DFT results

Crystal; Space group; Case; lab value; Method; Calculated widest gap near the Fermi level [eV]; Calculated gap between filled and empty levels [eV]
orthorhombic zirconium titanate; Pmc21; neutral Ti antisite on the Zr site, cell size N_atoms = 24; undoped ZrTiO4 (alloy, Pbcn): band gap = 3.65 eV (diffuse reflectance at room temperature); r2SCANh; 4.006; 4.006
rhombohedral Al7AsSb6; R3m; -; -; DFT-LDA; 0.538; 0.538